DFT results

With r2SCAN+rVV10, we obtain for LiCuO₂ (#12) a static relative permittivity of 13.2.

Calculations on YCr2Se4 (C2/m) with HSE yield a formation enthalpy of -1.23 eV atom⁻¹.

With r²SCAN, we obtain for SnIF (#156) a ρ of 5.64 g/cm^3, an energy above the convex hull of competing phases of 133 meV/atom and an E_coh of 3.14 eV atom⁻¹.

With time-dependent LDA, we obtain for vacancy-ordered double perovskite Cs₂TiCl₆ a position of the main maximum of −Im(1/ε) in TD-DFT of 22.7 eV.

Calculations on Ca₂ZnP₂ (#59) with r²SCAN yield a Fröhlich polaron mass for holes of 0.367 mₑ, a Fröhlich α_e of 0.97, a large electron polaron binding energy of 30.8 meV, a dimensionless Fröhlich parameter α (holes) of 0.95, a large hole polaron binding energy of 30.1 meV and a ⟨ħω_LO⟩ of 32 meV.

With r²SCAN, we obtain for L10 FePd a total magnetic moment per atom of 1.75 μ_B/atom. Experiment gives Fe0.5Pd0.5 (alloy, Fm-3m) a saturation moment per atom of 1.586 μB.

With HSE, we obtain for BaThO₃ (#127) a theoretical bandgap energy of 5.05 eV.

With r²SCAN, we obtain for Al₂CO (#33) a mean atomic volume of 11.1 Å³/atom.